Calculated properties

[r2SCAN meta-GGA] GdRuB₂ in Pnma: 2p orbital population per B atom (occupied states) = 2.4, band center ε_2p − EF of occupied B states = -3.83 eV
[r2SCAN meta-GGA] Sr₂PdF₆ in Cmce: mh* along c = 28 m₀, hole mass along the b-axis = 29 m₀
[r²SCAN shifted to the HSE06 gap] RaSr(O₂)₂ in C2/m: photon energy at which the direct absorption coefficient reaches 1 μm⁻¹ = 4.85 eV, computed absorption onset relative to the band gap = 0.38 eV, photon energy at which the direct absorption coefficient reaches 10 μm⁻¹ = 5.23 eV, coefficient of direct absorption for 589 nm light = 0.00 per μm, ideal solar cell efficiency for a 0.5 μm thick absorber with direct absorption only = 0.0 %
[r²SCAN + spin-orbit coupling] VMn5Co6 in Cmmm: m_orb(V) for M ∥ b = -0.018 μB, μ_orb of V (spins ∥ c) = -0.016 μB
[r2SCAN meta-GGA] YBiO₂S in P3m1: ΔEf = -2.2 eV/atom
[r2SCAN meta-GGA] Ti₄CrRh₃ in P4/mmm: average volume per atom = 15 Å³ per atom
[r2SCAN meta-GGA] MgPd₄Pt in Cmmm: bulk modulus B = 171 GPa
[r²SCAN+rVV10] AgTe₂Se₃ in Immm: unscreened free-electron (Drude) plasma energy = 5.32 eV, unscreened plasma energy (minimum over polarisation directions) = 4.37 eV, lowest volume plasmon energy Ep = 6.56 eV, −ε′/ε″ (633 nm) = 0.56, total solar absorptance of an opaque surface = 25 %, visible light transmission (VLT) through a 10 nm film = 18 %
[r2SCAN meta-GGA] IrPdZnSn in I-4m2: 5d orbital population per Ir atom (occupied states) = 8.4, band center ε_5d − EF of occupied Ir states = -2.91 eV, 4d orbital population per Pd atom (occupied states) = 9.4, band center ε_4d − EF of occupied Pd states = -3.85 eV, 3d orbital population per Zn atom (occupied states) = 10, band center ε_3d − EF of occupied Zn states = -7.89 eV
[r²SCAN shifted to the HSE06 gap] Ba₃Ga₂N₄ in Pnna: real part of the refractive index for E ∥ a at 589 nm = 2.57, real part of the refractive index for E ∥ b at 589 nm = 2.65, refractive index along the c axis at 589 nm = 2.60
[r2SCAN meta-GGA] Zr₂GaC in R3m: nearest-neighbour bond length d(Zr–C) = 2.28 Å, nearest-neighbour bond length d(Zr–Ga) = 3.00 Å
[r2SCAN meta-GGA] AlCr₂Se₄ in Fd-3m: 3p orbital population per Al atom (occupied states) = 1.6, 3d orbital population per Cr atom (occupied states) = 4.7, band center ε_3d − EF of occupied Cr states = -2.89 eV, 4p orbital population per Se atom (occupied states) = 4.7, band center ε_4p − EF of occupied Se states = -4.11 eV
[r2SCAN meta-GGA] CuCoS₄ in P2/m: ε′(633 nm) = 4.3, imaginary part of the dielectric function at 633 nm = 4.2
[r²SCAN+rVV10] LiUI4 in C2/m: ΔEf = -1.2 eV/atom
[r2SCAN meta-GGA] Y₃Mg₃AgAl₂ in P-62m: interband contribution to ε2 at 3 eV = 8.2, interband contribution to ε2 at 5 eV = 6.2
[HSE06 hybrid DFT] CeVF6 in C2/m: computed lowest direct bandgap = 2.94 eV
[r2SCAN meta-GGA] YHfTiIr₂ in I-4m2 (remark: metallic, and in good metals electrons carry most of the heat): Wiedemann–Franz estimate of κe at T = 300 K = 13 W/(m·K), B/G ratio = 4.54, vl = 4.15 km/s, transverse speed of sound = 1.71 km/s, mean sound speed = 1.94 km/s, characteristic Debye temperature Θ = 211 K, lower limit of lattice thermal conductivity = 0.56 W/(m·K)
[r2SCAN meta-GGA] Mn₂Pt₃Cu₃ in Pmmm: DOS(EF) (with SOC) = 0.27 per eV per atom, cohesive energy including spin-orbit coupling = 4.59 eV/atom
[r²SCAN+rVV10] Cs₂Pd₃USe₆ in Fmmm: hole effective density of states (Nv) at 300 K = 4.1e+19 cm⁻³, E(VB) − E(VB−1) in the spin channel of the valence-band maximum = 0.17 eV, absolute energy difference between the majority- and minority-spin VBMs = 0.51 eV
[r²SCAN+rVV10] ZnS2O6·6H2O in P-1: 2p orbital population per O atom (occupied states) = 5.0, barycentre of the filled part of the O 2p band referenced to the valence band edge Ev = -3.17 eV
[r2SCAN meta-GGA] NiPd₂Ga₈ in C2/m: electronic DOS at the Fermi energy = 0.26 per eV per atom
[r2SCAN meta-GGA] Ag2As2O7 in C2/c: me*[010] = 1.2 m₀, electron effective mass me* along the c direction = 5.8 m₀
[r2SCAN meta-GGA] ScPd₃Au₂ in Cmmm: DOS(EF) (with SOC) = 0.32 per eV per atom
[r2SCAN meta-GGA] MgSc₂Se₃ in Immm: mean Bader atomic volume of magnesium = 5.9 Å³, mean Bader atomic volume of scandium = 11.8 Å³, mean Bader atomic volume of selenium = 31.0 Å³
[HSE06 hybrid DFT] Nd₄N₂S₃ in C2/m (remark: 4f levels left out): computed band gap = 2.1 eV
[r2SCAN meta-GGA] MgNi4As2 in P42/mnm: average volume per atom = 13 Å³ per atom
[r2SCAN meta-GGA] Y₂Co₂B₂CN in P4mm: average spin moment per Co atom including induced moments = 0.44 μB
[r2SCAN meta-GGA] FePt₅P in P4/mmm: electronic DOS at the Fermi energy = 0.27 per eV per atom
[r²SCAN+rVV10] Al₂Se₂S in C2/m: mean atoms-in-molecules (AIM) charge on Al = 2.28 e, mean atoms-in-molecules (AIM) charge on Se = -1.47 e, mean atoms-in-molecules (AIM) charge on S = -1.61 e
[r2SCAN meta-GGA] VCoNiPt in Pmmm: elastic stiffness C44 = 148 GPa, elastic stiffness C55 = 160 GPa, elastic stiffness C66 = 165 GPa
[r²SCAN+rVV10] C8H9NO6 in Pc: average volume per atom = 9 Å³ per atom; vs measured: volume 9.46 Å³/atom (298 K, diffraction)
[r2SCAN meta-GGA] SrScIn2 in P4/mmm: mean atoms-in-molecules (AIM) charge on Sr = 1.20 e, mean atoms-in-molecules (AIM) charge on Sc = 1.27 e, mean atoms-in-molecules (AIM) charge on In = -1.24 e